With r²SCAN+D4, we obtain for NbI3 (C2/m) a volume of 35.7 Å³/atom.
Calculations on PdICl (No. 14) with r²SCAN+rVV10 yield a volume of 27.7 Å³/atom.
Calculations on Ag3BO3 (silver orthoborate) (No. 167) with r²SCAN+rVV10 yield a volume of 13.2 Å³/atom. In the lab, it shows a volume of 13.59 Å³/atom (diffraction).
Calculations on ZrAsS (No. 129) with r²SCAN yield a volume of 18.4 Å³/atom.